At the r²SCAN shifted to the HSE06 gap level, PdTiTeO6 in P-31c shows a n(E ⊥ c) at 589 nm of 2.42 and an index of refraction along c at a wavelength of 589 nm of 2.35. At the r²SCAN level, the cesium potassium palladium fluoride CsK$_2$PdF$_5$ in P4/mbm, #127 shows a hole effective mass along c of 42 m_0. At the r²SCAN+U level, Zn2MnWO6 in R3 shows a formation energy relative to the convex hull of 68 meV/atom and a density ρ of 6.98 g/cm^3. At the r²SCAN level, Y$_3$Au$_7$Sn$_3$ intermetallic in P6$_3$/m, #176 shows an atomic volume of 21.3 A^3/atom. In experiments on it, the volume is 20.77 Å³/atom (293 K, diffraction). At the r²SCAN level, ScHfCuGa intermetallic in F$\bar{4}$3m, #216 shows an average QTAIM charge of Sc of 1.45 e, an average QTAIM charge of Hf of 1.13 e, an average QTAIM charge of Cu of -1.13 e and an average QTAIM charge of Ga of -1.46 e. According to r²SCAN, the scandium germanide Sc$_3$Ge$_2$ in R$\bar{3}$, #148 has an ε$_2$^inter(0.5 eV) of 38, an ε$_2$^inter(0.75 eV) of 25, an ε$_2$^inter(1 eV) of 25, an ε$_2$^inter(1.25 eV) of 19, an ε$_2$^inter(1.5 eV) of 23 and an ε$_2$^inter(2 eV) of 18. At the r²SCAN shifted to the HSE06 gap level, the potassium protactinium neptunium oxide K$_4$PaNp$_3$O$_{12}$ in C2/m, #12 shows a refractive index in the long-wavelength limit of 1.99, an ε$_{inf}$ of 3.95, a n(589 nm) of 2.05, a static electronic birefringence of 0.064, a birefringence (λ = 589 nm) of 0.111 and a V$_d$ of 19. At the r²SCAN+rVV10 level, CsEuCl3 in Pm-3m shows a net magnetization of 0.47 T. At the r²SCAN level, the strontium gallium sulfide Sr$_3$Ga$_2$S$_6$ in C2/c, #15 shows an atomic volume of 24.8 A^3/atom. At the r²SCAN level, HgHfGeO$_5$ in C2/c, #15 shows an electron effective mass m$_e$* along the b direction of 0.39 m_0, a conduction-band effective mass 14° off the bc-plane normal of 0.48 m_0 and an electron effective mass along a direction 14° from [001] of 0.61 m_0. At the r²SCAN level, In6SbO12 in R-3 (remark: metallic, and in good metals electrons carry most of the heat) shows a bulk-to-shear modulus ratio of 3.74, a longitudinal sound velocity of 5.73 km s⁻¹, a S-wave velocity V$_S$ of 2.54 km s⁻¹, a Debye velocity of 2.87 km s⁻¹, a T$_{Debye}$ of 370 K and a minimum phonon thermal conductivity of 1.1 W m⁻¹ K⁻¹. At the r²SCAN level, the barium palladium copper germanide Ba$_2$Pd$_3$CuGe$_4$ in P$\bar{4}$m2, #115 shows a plasma frequency of 4.25 eV, a Fermi velocity v$_F$ (rms) of 5.16 ×10⁵ m/s, a ρ$_0$ × λ of 15.3 ×10⁻¹⁶ Ω m², a minimum plasma energy ħω_p of 2.66 eV, a largest intraband plasma frequency of 4.86 eV and a ρ × λ (best axis) of 11.7 ×10⁻¹⁶ Ω m². According to r²SCAN, the calcium palladium boride Ca$_3$Pd$_7$B$_2$ in R$\bar{3}$m, #166 has a shortest Pd–B bond length of 2.15 Å, a distance between nearest palladium atoms of 2.74 Å and a shortest Ca–Pd bond length of 3.12 Å. According to r²SCAN, K$_2$SrP$_2$O$_7$ in P2$_1$/c, #14 has a ΔE(VB1–VB2) of 0.00 eV. At the r²SCAN level, the lanthanum rhodium tin phosphide LaRh$_2$SnP in P4/nmm, #129 shows a La 5d contribution to N(E$_F$) in states per eV per La atom of 0.52, a La 4f contribution to N(E$_F$) in states per eV per La atom of 0.057, a Rh 4d contribution to N(E$_F$) in states per eV per Rh atom of 0.32, a Sn 5s contribution to N(E$_F$) in states per eV per Sn atom of 0.029, a Sn 5p contribution to N(E$_F$) in states per eV per Sn atom of 0.31 and a P 3p contribution to N(E$_F$) in states per eV per P atom of 0.21. At the r²SCAN level, the scandium manganese silicide Sc$_2$MnSi$_2$ in P4/mbm, #127 shows an E$_f$ of -0.73 eV atom⁻¹. At the r²SCAN level, Sr$_7$Al$_{13}$ intermetallic in P$\bar{3}$m1, #164 shows a shear modulus of 36.3 GPa, a Young modulus of 86.7 GPa, a Poisson's ratio ν of 0.20, a density ρ of 3.24 g/cm^3, a bulk modulus of 47.4 GPa and an elastic anisotropy (universal index) of 0.10. According to r²SCAN, Ba$_4$Al$_3$TiO$_4$(PO$_4$)$_4$F$_4$ in P$\bar{1}$, #2 has an occupation n_5p per Ba atom of 5.9, a DOS-weighted average of E − E$_F$ over occupied Ba 5p states of -10.21 eV, an occupation n_3p per Al atom of 0.6, a DOS-weighted average of E − E$_F$ over occupied Al 3p states of -4.97 eV, an occupation n_3d per Ti atom of 1.9 and a DOS-weighted average of E − E$_F$ over occupied Ti 3d states of -3.50 eV. According to r²SCAN, samarium(III) selenite in P$\bar{1}$, #2 has an elastic modulus c$_{44}$ of 21.0 GPa, an elastic modulus c$_{55}$ of 37.7 GPa, an elastic modulus c$_{66}$ of 17.2 GPa, an elastic modulus c$_{14}$ of -7.0 GPa, an elastic modulus c$_{15}$ of 14.2 GPa and an elastic modulus c$_{16}$ of 2.3 GPa. At the r²SCAN+U+rVV10 level, the cesium iron bromide CsFe$_2$Br$_8$ in C2/m, #12 shows an average Bader volume per Cs atom of 37.7 Å^3, an average Bader volume per Fe atom of 12.0 Å^3 and an average Bader volume per Br atom of 38.9 Å^3. According to r²SCAN+rVV10, Mo$_3$Te$_4$Se$_2$ in P3m1, #156 has an effective mass of electrons of 0.68 m_0. According to r²SCAN, Sr$_2$SnO$_2$Se$_2$ in C2/m, #12 has a density of states effective mass for electrons of 1.5 m_0, an effective density of states at the conduction band edge at 300 K of 4.5e+19 cm^-3, a gap to the next-higher conduction band of 1.94 eV, an effective mass of a hole (m*$_h$) of 0.97 m_0, a hole density-of-states effective mass of 3.0 m_0 and a N$_v$ at 300 K of 1.3e+20 cm^-3. According to r²SCAN, Pb$_2$YSbO$_6$ in C2/c, #15 has an effective electron mass at 2° to the [10$\bar{1}$] direction of 0.29 m_0, an electron effective mass m$_e$* along the b direction of 0.60 m_0 and an effective electron mass at 2° to the [101] direction of 0.65 m_0. At the r²SCAN level, the niobium palladium sulfide Nb$_2$Pd$_3$S$_8$ in Pbam, #55 shows a ΔE(VB1–VB2) of 0.00 eV.